At the GGA-PBE level, ordered Mg₀.₅Zn₀.₅HfO₃ (R3) shows a theoretical VBM–CBM gap of 4.32 eV. At the GGA-PBE level, ordered In₀.₅Al₀.₁₂₅Ga₀.₃₇₅P₀.₇₅As₀.₂₅ (Pm) ((001) in-plane biaxial strain of -2.4%) shows a theoretical VBM–CBM gap of 0.16 eV. According to DFT-LDA, PbSrRb₂Br₆ (P2₁/c) (uniaxial strain ε = -1.2% along [100]) has a theoretical VBM–CBM gap of 2.48 eV. According to GGA-PBE, ordered In₀.₂₅Al₀.₇₅As (P4̄3m) (uniaxial strain ε = +0.75% along [001]) has a theoretical VBM–CBM gap of 1.12 eV. According to rev-vdW-DF2, ordered In₀.₅Al₀.₅P (P3m1) has a theoretical VBM–CBM gap of 1.45 eV. Experiment gives In0.5Al0.5P (alloy, F-43m) a smallest direct gap of 2.69 eV (film, 5 K). According to r²SCAN, ordered AlP₀.₇₅Sb₀.₂₅ (R3m) (uniaxial strain ε = +1% along [0001]) has a theoretical VBM–CBM gap of 0.33 eV. According to vdW-DF2, Mo₂TiSi₂C₅ (R3m) has a theoretical VBM–CBM gap of 0.00 eV. According to HSE03, ordered Ba₀.₅Ca₀.₅TiO₃ (I4̄2m) has a theoretical VBM–CBM gap of 3.28 eV. At the GW (G0W0@PBE) level, fluorite CdF2 (Fm-3m) shows a theoretical VBM–CBM gap of 5.48 eV. Experimentally, it has a band gap of 8.0 eV (approximate value). At the DFT-LDA level, ordered W₀.₅Mo₀.₅N (P3m1) (ε_biax = -2.4% in the (0001) plane, all other strains zero) shows a theoretical VBM–CBM gap of 0.00 eV. According to GW (G0W0@PBE), ordered Mg₀.₅Zn₀.₅O (P4/mmm) has a theoretical VBM–CBM gap of 3.36 eV. Experimentally, Mg0.5Zn0.5O (alloy) has a band gap of 4.5 eV (film, metastable solid solution). At the GGA-PBE level, NbTi₃Si₂Ge₂ (Pmmm) (under an applied pressure of 4 GPa) shows a theoretical VBM–CBM gap of 0.00 eV.